Simulation summary

We ran DFT (r2SCAN) on hexagonal YPd₂Al (P6₃/mmc, hexagonal) and found that its volume is 18.7 A^3/atom.
We ran DFT (r2SCAN) on cubic La₁₂Ni₆Ge (Im3̄, cubic) and found that its volume is 27.5 A^3/atom.
We ran r2SCAN+rVV10 on hexagonal LaIr₃Ge₂ (P6/mmm, hexagonal) and found that its volume is 17.5 A^3/atom.
When rhombohedral Na₅Sn₂ (R3̄m, rhombohedral) is calculated with DFT (r2SCAN), the volume is 26.9 A^3/atom.
We ran hybrid DFT (HSE06) on Mg4TeSe3 (R3m) and found that its volume is 28.1 A^3/atom.
We ran r2SCAN+rVV10 on tetragonal Sc₃Cu₂Ag (P4/mmm, tetragonal) and found that its volume is 17.7 A^3/atom.
We ran DFT (r2SCAN) on rhombohedral Ca₃Ni₇B₂ (R3̄m, rhombohedral) and found that its volume is 13.2 A^3/atom. When Ca3Ni7B2 (R-3m) is measured, the volume is 13.71 Å³/atom (diffraction).
When tetragonal Ti₇PtAl₂₄ (P4/mmm, tetragonal) is calculated with DFT (r2SCAN), the volume is 15.6 A^3/atom.
We ran DFT (r2SCAN) on Ca2GaPbN (P21/m) and found that its volume is 22.5 A^3/atom.
When orthorhombic MoRh₂ (Pnma, orthorhombic) is calculated with DFT (r2SCAN), the volume is 14.2 A^3/atom.
When Sr16Cu7CrO28 (P1) is calculated with r2SCAN+U, the volume is 14.0 A^3/atom.
When triclinic MgCoAs₂O₇ (P1, triclinic) is calculated with r2SCAN+U, the volume is 11.9 A^3/atom.
We ran DFT (r2SCAN) on orthorhombic Ta₂S (Pbcm, orthorhombic) and found that its volume is 17.6 A^3/atom. Experimentally, Ta2S (Pbcm) has a volume of 17.35 Å³/atom (diffraction).
When cubic ZrTa₆₃N₆₄ (Fm3̄m, cubic) is calculated with DFT (r2SCAN), the volume is 10.7 A^3/atom.
When rhombohedral Ba₂CuO₂Cl (R3̄m, rhombohedral) is calculated with DFT (r2SCAN), the volume is 25.0 A^3/atom. Measurements on it find a volume of 24.99 Å³/atom (diffraction).
When monoclinic Y₈As₄S₃ (C2/m, monoclinic) is calculated with DFT-PBEsol, the volume is 23.4 A^3/atom.